Calculations on SnRh [No. 194] with AM05 yield a lowest zone-center optical phonon frequency (negative if imaginary) of 146.8 cm⁻¹.
With DFT (PBEsol), we obtain for GaInNSb [No. 160] (-1% equibiaxial strain in (0001)) a lattice parameter a of 3.833 angstrom, a c-axis length of 19.86 angstrom, a crystal density of 6.314 g cm⁻³, an average nearest-neighbor distance ⟨dNN⟩ of 2.175 angstrom, a minimum first-shell distance around N of 1.932 angstrom and a longest N–neighbour distance in the first coordination sphere of 1.932 angstrom.
With DFT (PBEsol), we obtain for cubic TaC (P = 10 GPa) an average volume per atom of 10.7 Å³ per atom. When TaC (Fm-3m) at ambient pressure is measured, the volume is 11.04 Å³/atom (diffraction).
Calculations on GeSiN₂O [No. 8] (+1.5% equibiaxial strain in (001)) with DFT (PBE) (remark: doubtful) yield a strain energy per atom of 4.748 meV/atom.
With DFT (PBEsol), we obtain for CsHClF [No. 46] a lattice parameter a of 8.347 angstrom, a unit-cell parameter b of 6.883 angstrom, a c-axis length of 6.719 angstrom, a crystal density of 3.241 g cm⁻³ and an average nearest-neighbor distance ⟨dNN⟩ of 1.754 angstrom.
With DFT (r2SCAN), we obtain for Nb₃TiC₂N₂ [No. 156] an electronic DOS in a window of about ±0.4 eV centered on the Fermi energy of 0.473 states/eV per atom.
Calculations on hexagonal LiI with PET-MAD-S 1.6 (machine-learned potential) yield an average volume per atom of 32.6 Å³ per atom. Measurements on LiI (Fm-3m) find a volume of 27.00 Å³/atom (diffraction).
Calculations on Zn₃Ge₂ [No. 127] (P = 8 GPa) with rSCAN yield an electronic DOS in a window of about ±0.2 eV centered on the Fermi energy of 0.332 states/eV per atom.
Calculations on cubic BaZrO3 [Pm-3m] (+4.5% biaxial strain in the (001) plane, other dimensions held) with DFT (PBE) yield a strain energy per atom of 59.69 meV/atom and an average in-plane stress (σxx + σyy)/2 (tensile > 0) of 12.67 GPa.
With DFT (PBEsol), we obtain for β1-V₂H (+1% equibiaxial strain in (001)) an average volume per atom of 9.4 Å³ per atom.
Calculations on Ni₂PtCo₂ [No. 166] (-0.8% equibiaxial strain in (0001)) with DFT (PBEsol) (remark: doubtful) yield a strain energy per atom of 2.653 meV/atom.
Calculations on In₅Sb₄Bi [No. 160] (+0.8% equibiaxial strain in (0001)) with DFT (PBEsol) yield a lattice parameter a of 4.681 angstrom, a c-axis length of 56.44 angstrom, a crystal density of 5.908 g cm⁻³, an average nearest-neighbor distance ⟨dNN⟩ of 2.836 angstrom, a minimum first-shell distance around In of 2.827 angstrom and a longest In–neighbour distance in the first coordination sphere of 2.901 angstrom.
Calculations on Hf₂SrBaO₆ [No. 123] (-1.5% equibiaxial strain in (001)) with DFT (r2SCAN) yield a computed Eg^dir of 4.485 eV.
Calculations on α-FeSi₂ (under uniaxial strain of -0.75% in the [100] direction) with PET-OMat-S (machine-learned potential) yield a lowest zone-center optical phonon frequency (negative if imaginary) of 213.0 cm⁻¹.
Calculations on YTi₃N [No. 221] with DFT (PBEsol) yield an electronic DOS in a window of about ±0.2 eV centered on the Fermi energy of 1.147 states/eV per atom.
With optB86b-vdW, we obtain for InAg₂ [No. 194] an average volume per atom of 19.0 Å³ per atom.